1. Al<sub>5</sub>GaPAs<sub>5</sub> (space group No. 8): GFN1-xTB (tight binding) average volume per atom 21.9 Å^3/atom
2. Zn<sub>3</sub>MgSSe<sub>3</sub> (space group No. 6), -2% biaxial strain in the (001) plane: LDA average volume per atom 21.4 Å^3/atom
3. GaSc<sub>3</sub>O<sub>6</sub> (space group No. 146), +2.4% uniaxial strain along [1-100]: MACE-MPA-0 (machine-learned potential) average volume per atom 11.6 Å^3/atom
4. WHfSi<sub>4</sub> (space group No. 22): PBE average volume per atom 14.9 Å^3/atom
5. ZrPb<sub>2</sub>GeO<sub>6</sub> (space group No. 38), -3.6% biaxial strain in the (100) plane: PBEsol average volume per atom 12.9 Å^3/atom
6. AlRhLi<sub>2</sub> (space group No. 216): PBEsol average volume per atom 13.1 Å^3/atom; vs experiment: volume 13.57 Å³/atom (diffraction)
7. Ga<sub>3</sub>InP<sub>2</sub>As<sub>2</sub> (space group No. 25), +1% biaxial strain in the (001) plane: MACE-MPA-0 (machine-learned potential) average volume per atom 23.9 Å^3/atom
8. PbRuO3 (space group Pm-3m): PBEsol average volume per atom 12.1 Å^3/atom
9. Cd<sub>4</sub>Se<sub>2</sub>STe (space group No. 25), -1.5% uniaxial strain along [100]: PBE average volume per atom 30.1 Å^3/atom
10. Ge<sub>3</sub>SSe<sub>2</sub> (space group No. 139): PBEsol average volume per atom 20.7 Å^3/atom
11. Sc<sub>7</sub>Mg (space group No. 187), +2.4% biaxial strain in the (0001) plane: LDA average volume per atom 23.1 Å^3/atom
12. PbHgSe<sub>2</sub> (space group No. 123): PBEsol average volume per atom 25.6 Å^3/atom
13. SiGe15 (space group P3m1): PBEsol average volume per atom 22.6 Å^3/atom
14. rutile SnO<sub>2</sub> (space group No. 136), +1.2% biaxial strain in the (110) plane: r²SCAN+D3(BJ) average volume per atom 12.2 Å^3/atom; vs experiment: unstrained SnO2 (P42/mnm): volume 11.92 Å³/atom (diffraction)
15. CsYO2 (space group P63/mmc): SevenNet-l3i5 (machine-learned potential) average volume per atom 19.0 Å^3/atom
16. CrTaS4 (space group P-6m2), at 0.5 GPa: optB88-vdW average volume per atom 18.0 Å^3/atom
17. ScInN<sub>2</sub> (space group No. 156), at 6 GPa: LDA average volume per atom 13.7 Å^3/atom
18. Ni<sub>3</sub>Pt<sub>4</sub>Fe<sub>3</sub>Mn<sub>2</sub> (space group No. 38), +3% uniaxial strain along [001]: PBE average volume per atom 13.5 Å^3/atom
19. TiS<sub>2</sub> (space group No. 164), -1.5% biaxial strain in the (0001) plane: r²SCAN+rVV10 average volume per atom 18.8 Å^3/atom; vs experiment: unstrained TiS2 (P-3m1): volume 19.14 Å³/atom (diffraction)
20. 2H-WSe<sub>2</sub>, at 2 GPa: r²SCAN+D3(BJ) average volume per atom 19.7 Å^3/atom; vs experiment: WSe2 (P63/mmc) at ambient pressure: volume 20.26 Å³/atom (diffraction)
21. Ni2Au2In3Sn3 (space group P3m1), -0.8% biaxial strain in the (10-10) plane: SevenNet-l3i5 (machine-learned potential) average volume per atom 21.6 Å^3/atom
22. Al<sub>6</sub>MgAuHf<sub>4</sub> (space group No. 12): PBEsol average volume per atom 17.4 Å^3/atom
23. WMo2S4Se2 (space group Cm), -1.5% uniaxial strain along [010]: PBE+D3(BJ) average volume per atom 17.9 Å^3/atom
24. CuHV<sub>2</sub>O<sub>6</sub> (space group No. 146): PBEsol average volume per atom 9.0 Å^3/atom
25. HgS (space group No. 186): PET-OMat-S (machine-learned potential) average volume per atom 27.0 Å^3/atom; vs experiment: HgS (F-43m): volume 25.05 Å³/atom (diffraction)
26. Ta<sub>2</sub>O<sub>5</sub> (space group No. 59): PBEsol average volume per atom 13.8 Å^3/atom; vs experiment: Ta2O5 (Pmmm): volume 12.73 Å³/atom (diffraction)
27. W4S3Se5 (space group Cm), Cm order with 40% unlike pairs: PBE+D3(BJ) average volume per atom 18.9 Å^3/atom
28. Mn<sub>20</sub>HfEr<sub>2</sub>C<sub>6</sub> (space group No. 225): PBE average volume per atom 10.5 Å^3/atom
29. PdPtGeSi (space group No. 31), +2% uniaxial strain along [001]: SevenNet-0 (machine-learned potential) average volume per atom 16.0 Å^3/atom
30. delta2-MoN, +3% biaxial strain in the (0001) plane: SevenNet-0 (machine-learned potential) average volume per atom 10.6 Å^3/atom; vs experiment: unstrained MoN (P63mc): volume 10.01 Å³/atom (diffraction)
31. TiZrPb<sub>2</sub>O<sub>6</sub> (space group No. 38), -2.25% biaxial strain in the (001) plane: MACE-MPA-0 (machine-learned potential) average volume per atom 15.0 Å^3/atom
32. Al<sub>3</sub>B<sub>2</sub>P<sub>2</sub>As<sub>3</sub> (space group No. 160), -3% biaxial strain in the (11-20) plane: PBE average volume per atom 17.9 Å^3/atom